Q: What does PBE+U give for hexagonal Ca4Co3F14 [P-62m]?
A: The mean atomic volume is 12.4 Å3/atom.

Task: estimate the r²SCAN result for B1 GeC (+1.5% biaxial strain in the (001) plane).
Answer: D(E) averaged from about 0.2 eV below to about 0.2 eV above E_F 0.409 states/eV per atom, average Fermi velocity 7.018 10⁵ m/s, E_strain 4.278 meV/atom and average in-plane stress (σ_xx + σ_yy)/2 (tensile > 0) 4.303 GPa

Task: estimate the MACE-MPA-0+D3(BJ) (machine-learned potential) result for aktashite (Cu6Hg3As4S12) (remark: without LO-TO splitting).
Answer: highest-frequency Γ mode without LO–TO splitting 355 cm^-1

Q: What does PBE give for monoclinic PtPdGeSi [P21/m] (-1% biaxial strain in the (001) plane)?
A: The D(E) averaged from about 0.2 eV below to about 0.2 eV above E_F is 0.297 states/eV per atom, the E_strain is 2.009 meV/atom and the average in-plane stress (σ_xx + σ_yy)/2 (tensile > 0) is -1.920 GPa.

Task: estimate the PBE result for an ultrathin sheet of MoTe2.
Answer: conduction band minimum below the vacuum level 3.90 eV

Q: What does r²SCAN give for rhombohedral ordered Sc0.625Al0.375N [R-3m] (at 12 GPa)?
A: The unit cell dimension a is 3.030 Å, the c is 59.05 Å, the mass density is 4.433 g/cm^3, the nearest-neighbor distance averaged over all atoms is 2.118 Å, the shortest center-to-vertex distance in the N coordination polyhedron is 2.068 Å and the distance from nitrogen to the furthest atom in its first coordination sphere is 2.184 Å.

Task: estimate the PET-OMat-S (machine-learned potential) result for monoclinic ordered CuTlS0.5Se1.5 [C2].
Answer: lowest optical phonon frequency at Γ (imaginary shown as negative) 45.74 cm^-1

Q: What does PBEsol give for orthorhombic ZrGeO4 [Cmmm] (remark: without LO-TO splitting)?
A: The highest-frequency Γ mode without LO–TO splitting is 781 cm^-1.
When ZrGeO4 (I41/a) is measured, the highest zone-centre phonon is 802 cm⁻¹ (powder, Raman spectroscopy).

Q: What does PBEsol give for rhombohedral TiCd [R-3m]?
A: The formation enthalpy is 0.08 eV/atom.

Task: estimate the PBE result for Ag2PbSiS4 [C2/m].
Answer: mean atomic volume 22.2 Å3/atom

Task: estimate the PBE result for rhombohedral ordered Cd0.5Zn0.5O [R3m] (+3% uniaxial strain along [0001]).
Answer: mean atomic volume 14.7 Å3/atom

Task: estimate the BLYP result for trigonal PdTe2 [P-3m1] (at 6 GPa).
Answer: mean atomic volume 25.1 Å3/atom
In the lab, PdTe2 (P-3m1) at ambient pressure shows a volume of 23.90 Å³/atom (113 K, diffraction).

Q: What does PET-OMat-S+D3(BJ) (machine-learned potential) give for trigonal ordered Ga0.5Al0.5N [P3m1] (-1% uniaxial strain along [0001])?
A: The mean atomic volume is 10.9 Å3/atom.

Q: What does PBE give for trigonal YGaN2 [P3m1] (remark: doubtful)?
A: The hole effective mass (harmonic mean over directions) is 1.706 m_e.

Task: estimate the PBEsol result for SnHf2SiO8 [Pmmn].
Answer: formation enthalpy -2.87 eV/atom

Q: What does PET-OMAD-S (machine-learned potential) give for tetragonal Cu3Ag3Sn2 [P4mm]?
A: The formation enthalpy is 0.07 eV/atom.

Q: What does HSE06 give for orthorhombic Na2LiS3 [Amm2] (+2% biaxial strain in the (001) plane, other dimensions held)?
A: The calculated energy band gap is 1.69 eV.

Task: estimate the PBE result for an ultrathin sheet of InSe.
Answer: average electron effective mass 0.18 m_e

Task: estimate the PBEsol result for CsCl-type RuSi [Pm-3m] (-3% uniaxial strain along [001]) (remark: without LO-TO splitting).
Answer: highest-frequency Γ mode without LO–TO splitting 256 cm^-1

Task: estimate the GW (G0W0@PBE) result for cooperite (PtS) (+3.6% shear strain between [110] and [001]).
Answer: calculated smallest valence-to-conduction band gap at the same k-point 1.317 eV
Measurements on PtS (tetragonal, B17, P42/mmc) find a band gap of 0.64 eV (polycrystal, thermal gap, p-type).

Task: estimate the PBEsol result for ErAs [Fm-3m] (remark: not the ground state).
Answer: unit cell dimension a 5.719 Å, mass density 8.600 g/cm^3 and nearest-neighbor distance averaged over all atoms 2.859 Å
In experiments on it, a = 5.74 Å (NaCl type).

Q: What does HSE06@PBE give for cubic ordered Al0.75Ga0.25P [P-43m] (-0.8% biaxial strain in the (111) plane)?
A: The calculated energy band gap is 2.27 eV.

Task: estimate the LDA result for orthorhombic ordered In0.2Al0.8As0.8Sb0.2 [Imm2] (-1.2% uniaxial strain along [100]).
Answer: unit cell dimension a 4.066 Å, lattice parameter b 4.117 Å, c 29.24 Å, mass density 4.371 g/cm^3, nearest-neighbor distance averaged over all atoms 2.486 Å and shortest center-to-vertex distance in the Al coordination polyhedron 2.451 Å

Q: What does PBE give for HfO2 [P42/nmc]?
A: The mean atomic volume is 11.2 Å3/atom.
Experimentally, HfO2 (P21/c) has a volume of 11.53 Å³/atom (diffraction).

Task: estimate the GLLB-SC result for rhombohedral Hf3Ge3N8 [R3].
Answer: calculated energy band gap 2.61 eV

Q: What does PET-OMAD-S (machine-learned potential) give for MgCo6Ge6 [P6/mmm] (+3% biaxial strain in the (0001) plane)?
A: The mean atomic volume is 13.3 Å3/atom.
When unstrained MgCo6Ge6 (P6/mmm) is measured, the volume is 13.27 Å³/atom (diffraction).

Q: What does PBE give for Mg3CdZn4S8 [Pm]?
A: The hole effective mass (harmonic mean over directions) is 0.556 m_e.

Q: What does revPBE give for tetragonal Zr10CrSb5 [I422] (+1% uniaxial strain along [110])?
A: The mean atomic volume is 22.4 Å3/atom.

Q: What does PBE+D3(BJ) give for WPCl [P-6m2]?
A: The mean atomic volume is 16.9 Å3/atom.

Task: estimate the PET-OMAD-S (machine-learned potential) result for Zr4O7Te [Pmm2] (-2.4% uniaxial strain along [010]).
Answer: mean atomic volume 13.9 Å3/atom

Task: estimate the PBE+D3(BJ) result for In4Se3S [Cm] (-1.5% biaxial strain in the (100) plane).
Answer: hole effective mass (harmonic mean over directions) 0.197 m_e, E_strain 3.273 meV/atom and average in-plane stress (σ_xx + σ_yy)/2 (tensile > 0) -1.234 GPa

Q: What does SevenNet-l3i5 (machine-learned potential) give for rhombohedral PtAuIn4 [R-3m]?
A: The c44 is 12.56 GPa.